Computed values

formula; space group; case; experiment; theory; T_N (linear response) [K]
rhombohedral AgOsO3 (silver osmium oxide); R-3c, no. 167; -; -; r2SCAN linear response, Monte Carlo; 599
tetragonal KCoO2 (potassium cobalt oxide); I-42d, no. 122; transition: Néel; -; r2SCAN linear response, Monte Carlo; 792
orthorhombic CsCoO2 (cesium cobalt oxide); Pna21, no. 33; transition: Néel; CsCoO2 (Cmce): Néel temperature = 423.7 K (by muon-spin relaxation); r2SCAN linear response, Monte Carlo; 616
orthorhombic Ca2CuO3 (calcium copper oxide); Pmmm, no. 47; transition: Néel; Ca2CuO3 (Immm): Néel temperature = 11 K (roughly, by muon spin relaxation); PBE+U linear response, Monte Carlo; 156
tetragonal Mn2OSe; P-4m2, no. 115; transition: Néel; -; r2SCAN linear response, Monte Carlo; 549
cubic Cs2HgPdF6 (cesium mercury palladium fluoride); Fm-3m, no. 225; transition: Néel; -; r2SCAN linear response, Monte Carlo; 57
LaAc3Fe4O12; C2/m; -; -; r2SCAN linear response, Monte Carlo; 694
Ca2CuO2Cl2; I4/mmm; -; Néel temperature = 247 K (by neutron diffraction, on a single crystal); r2SCAN linear response, Monte Carlo; 241
tetragonal BaMnZnAs2 (barium manganese zinc arsenide); I-4m2, no. 119; -; -; r2SCAN linear response, Monte Carlo; 264
tetragonal ZnCo4O5 (zinc cobalt oxide); I-4m2, no. 119; transition: Néel; -; PBE+U linear response, Monte Carlo; 62
trigonal KCoFe3O7 (potassium cobalt iron oxide); P3, no. 143; -; -; r2SCAN linear response, Monte Carlo; 1195
tetragonal K2ReBr2Cl4; I4/mmm, no. 139; transition: Néel; -; PBE linear response, Monte Carlo; 30